{"compound": "hexagonal TaCuAl", "space_group": "P-62m", "method": "GGA-PBEsol", "volume [Å³/atom]": 14.6}
{"compound": "cubic Pt6Zn2N", "space_group": "Fm-3m", "method": "r2SCAN+rVV10", "volume [Å³/atom]": 14.2}
{"compound": "tetragonal Rb3CdH5", "space_group": "I4/mcm", "method": "r²SCAN", "volume [Å³/atom]": 21.4}
{"compound": "L12 Ni3Co", "space_group": "Pm-3m", "system": "biaxial ε_∥ = +2.4%, (001) plane", "method": "HSE", "remark": "doubtful: the cells may be in different spin or electronic states, so their differences needn't come from the stated change", "volume [Å³/atom]": 11.1}
{"compound": "orthorhombic YScIn2N4", "space_group": "Pmm2", "system": "-2% strain applied along the [001] axis", "method": "MS1", "volume [Å³/atom]": 12.8}
{"compound": "rhombohedral Sc4PdNi2Cu", "space_group": "R-3m", "system": "biaxial ε_∥ = -0.5%, (10-10) plane", "method": "r2SCAN+rVV10", "volume [Å³/atom]": 16.2}
{"compound": "tetragonal dilithium peroxide", "space_group": "P42/mnm", "system": "under an applied pressure of 10 GPa", "method": "GGA-PBEsol", "volume [Å³/atom]": 8.0, "observed": "LiO (P63/mmc) at ambient pressure: volume 8.37 Å³/atom (diffraction)"}
{"compound": "tetragonal LaIrGe3", "space_group": "I4mm", "method": "HSE", "volume [Å³/atom]": 19.8}
{"compound": "tetragonal MgLa2Al", "space_group": "P4/mmm", "method": "r2SCAN+rVV10", "volume [Å³/atom]": 29.2}
{"compound": "rhombohedral Ni2PtAg3Bi6", "space_group": "R-3", "system": "biaxial ε_∥ = +1%, (0001) plane", "method": "GGA-PBEsol", "volume [Å³/atom]": 22.8}
{"compound": "trigonal SnCd2SSe2", "space_group": "P3m1", "method": "GGA-PBEsol", "volume [Å³/atom]": 22.7}
{"compound": "rock salt tantalum monocarbide", "space_group": "Fm-3m", "method": "r²SCAN", "volume [Å³/atom]": 11.1, "observed": "volume 11.04 Å³/atom (diffraction)"}
{"compound": "triclinic ZnCd3As4P4", "space_group": "P1", "method": "GGA-PBEsol", "volume [Å³/atom]": 22.1}
{"compound": "rhombohedral Ga5P2As2Sb", "space_group": "R3m", "system": "under an applied pressure of 6 GPa", "method": "PET-OMat-S+D3(BJ) (machine-learned potential)", "volume [Å³/atom]": 21.2}
{"compound": "tetragonal BSi2As", "space_group": "I-42d", "method": "r2SCAN+D3(BJ)", "volume [Å³/atom]": 16.0}
{"compound": "Cu2GeSTe2", "space_group": "Imm2", "method": "PET-OMat-S (machine-learned potential)", "volume [Å³/atom]": 24.4}
{"compound": "monoclinic Hg4At3Br5", "space_group": "Cm", "method": "r2SCAN+D3(BJ)", "volume [Å³/atom]": 36.4}
{"compound": "monoclinic Rb4RhO4", "space_group": "C2/m", "method": "GGA-PBEsol", "volume [Å³/atom]": 20.8}
{"compound": "tetragonal HfZrRu2P2", "space_group": "P-4m2", "method": "r²SCAN", "volume [Å³/atom]": 17.5}
{"compound": "Ba3Mg3SbAs2H3", "space_group": "R3", "method": "GGA-PBEsol", "volume [Å³/atom]": 22.5}
{"compound": "MoSiC2", "space_group": "P63mc", "method": "GGA-PBEsol", "volume [Å³/atom]": 11.5}
{"compound": "cubic TiPdGe", "space_group": "F-43m", "method": "HSE", "volume [Å³/atom]": 17.1, "observed": "TiPdGe (P-62m): volume 15.52 Å³/atom (293 K, diffraction)"}
{"compound": "Ti2Pt2InBi", "space_group": "I-42d", "method": "GGA-PBEsol", "volume [Å³/atom]": 20.1}
{"compound": "monoclinic Ru2RhAl", "space_group": "P2/m", "method": "r²SCAN", "volume [Å³/atom]": 13.6}
{"compound": "cubic Ti6InPb", "space_group": "Pm-3", "method": "GGA-PBEsol", "volume [Å³/atom]": 17.6}
{"compound": "tetragonal Be2SnPbSb4", "space_group": "I-4", "method": "HSEsol", "volume [Å³/atom]": 27.7}
{"compound": "YInAl2N4", "space_group": "I-4", "system": "+4.5% biaxial strain in the (001) plane", "method": "HSE", "volume [Å³/atom]": 13.1}
{"compound": "chalcopyrite copper aluminum sulfide", "system": "biaxial ε_∥ = +3%, (110) plane", "method": "HISS", "volume [Å³/atom]": 19.3, "observed": "unstrained CuAlS2 (I-42d): volume 18.57 Å³/atom (diffraction)"}
{"compound": "tetragonal ZnPt5P", "space_group": "P4/mmm", "method": "HSEsol", "volume [Å³/atom]": 14.6}
{"compound": "orthorhombic In4NP2As", "space_group": "Amm2", "method": "GFN1-xTB (tight binding)", "volume [Å³/atom]": 24.4}
{"compound": "monoclinic Ba4RhAsBrCl", "space_group": "P2/m", "method": "SevenNet-0 (machine-learned potential)", "volume [Å³/atom]": 36.7}
{"compound": "SiSn", "space_group": "P-6m2", "system": "at 0.5 GPa", "method": "SevenNet-0+D3(BJ) (machine-learned potential)", "volume [Å³/atom]": 26.6}